DFT results

Formula & Symmetry & Theory & Remark & Result & measured \\
\hline
ZrGeTe$_{4}$ & Cmc2$_{1}$, No. 36 & r2SCAN0 & - & unit-cell parameter a 4.013 Å; cell length b 16.833 Å; unit-cell parameter c 11.095 Å & a = 3.979, b = 15.93, c = 10.996 Å (150 K, diffraction, on the paper's own axes) \\
LiBa4Ta3O12 & P63mc & BLYP & - & unit-cell parameter a 5.907 Å; unit-cell parameter c 19.535 Å & a = 5.802, c = 19.085 Å (diffraction) \\
Heusler Co2FeGe & Fm-3m & vdW-DF2 & - & unit-cell parameter a 5.889 Å & a = 5.751 Å (polycrystal, XRD) \\
Ag6Mo10O33 & P-1 & BLYP & it relaxed far from the starting structure & unit-cell parameter a 7.726 Å; cell length b 8.853 Å; unit-cell parameter c 12.381 Å; α 87.94 deg; crystallographic angle β 76.12 deg; γ 76.89 deg & - \\
chalcopyrite copper indium disulfide & - & AM05 & - & unit-cell parameter a 5.498 Å; unit-cell parameter c 11.056 Å & a = 5.524, c = 11.14 Å (300 K, powder X-ray diffraction) \\
inverse Heusler GaCoFe$_{2}$ & - & revPBE & - & unit-cell parameter a 5.777 Å & - \\
CaO (burnt lime) & - & r2SCAN meta-GGA & - & unit-cell parameter a 4.794 Å & a = 4.811 Å (cubic) \\
EuK$_{2}$SiSe$_{5}$ & P2$_{1}$/c, No. 14 & DFT (PBE) & - & unit-cell parameter a 11.779 Å; cell length b 10.019 Å; unit-cell parameter c 8.980 Å; crystallographic angle β 90.76 deg & - \\
cubic CsSnCl3 & Pm-3m & vdW-DF2 & - & unit-cell parameter a 5.704 Å & a = 5.589 Å (powder XRD) \\
UAs$_{2}$ (uranium diarsenide) & P4/nmm, No. 129 & r2SCAN meta-GGA & - & unit-cell parameter a 3.987 Å; unit-cell parameter c 8.269 Å & a = 3.962, c = 8.134 Å \\
europium bismuth tungsten oxide (EuBiW$_{2}$O$_{9}$) & Pnma, No. 62 & BLYP & - & unit-cell parameter a 33.401 Å; cell length b 5.813 Å; unit-cell parameter c 4.058 Å & a = 32.295, b = 5.652, c = 3.985 Å (293 K, diffraction, on the paper's own axes) \\
tetragonal Cr$_{5}$Si$_{3}$ & - & optB86b-vdW & - & unit-cell parameter a 9.037 Å; unit-cell parameter c 4.557 Å & a = 9.188, c = 4.65 Å (T1 tetragonal) \\
CdHgSBr & Cmmm, No. 65 & r2SCAN0 & - & unit-cell parameter a 9.665 Å; cell length b 16.745 Å; unit-cell parameter c 5.470 Å & - \\
orthorhombic aluminium tungstate & - & r2SCAN meta-GGA & - & unit-cell parameter a 12.609 Å; cell length b 9.077 Å & - \\
L21 GaNbNi$_{2}$ & - & vdW-DF-cx & - & unit-cell parameter a 5.924 Å & a = 5.958 Å (Cu2MnAl type) \\
YCsTe$_{3}$O$_{8}$ & R$\bar{3}$, No. 148 & optB86b-vdW & - & unit-cell parameter a 7.332 Å; unit-cell parameter c 28.979 Å & a = 7.377, c = 28.933 Å (298 K, diffraction) \\
Cu$_{2}$ZnSnSe$_{4}$ (copper zinc tin selenide) & I$\bar{4}$2m, No. 121 & PBE0 & - & unit-cell parameter a 5.703 Å; unit-cell parameter c 11.504 Å & a = 5.688, c = 11.338 Å (diffraction) \\
herzenbergite (stannous sulfide) & - & revPBE & - & unit-cell parameter a 11.787 Å; cell length b 4.028 Å; unit-cell parameter c 4.626 Å & a = 11.19, b = 3.98, c = 4.33 Å (295 K, synchrotron powder XRD, on the paper's own axes) \\
intermetallic ScAu$_{2}$ & I4/mmm, No. 139 & r2SCAN+D3 & - & unit-cell parameter a 3.516 Å; unit-cell parameter c 8.720 Å & a = 3.508, c = 8.725 Å (MoSi2 type) \\
CaC2-type lutetium dicarbide & I4/mmm, No. 139 & r2SCAN+D3 & - & unit-cell parameter a 3.540 Å; unit-cell parameter c 6.007 Å & a = 3.563, c = 5.964 Å (diffraction) \\
Magnéli phase W$_{10}$O$_{29}$ & - & PBE0 & - & unit-cell parameter a 12.022 Å; cell length b 3.763 Å; unit-cell parameter c 23.672 Å; crystallographic angle β 94.18 deg & a = 12.08, b = 3.782, c = 23.62 Å (polycrystal, powder X-ray diffraction, on the paper's own axes) \\
hcp lutecium & - & BEEF-vdW & - & unit-cell parameter a 3.516 Å; unit-cell parameter c 5.476 Å & a = 3.503, c = 5.551 Å (hcp) \\
ytterbium silver germanide (YbAgGe) & P$\bar{6}$2m, No. 189 & revTPSS & - & unit-cell parameter a 7.006 Å; unit-cell parameter c 4.236 Å & a = 7.05, c = 4.14 Å (ZrNiAl type, 298 K) \\
tetragonal Heusler SnFeRh$_{2}$ & - & vdW-DF3-opt2 & - & unit-cell parameter a 4.111 Å; unit-cell parameter c 7.051 Å & a = 4.15, c = 6.91 Å \\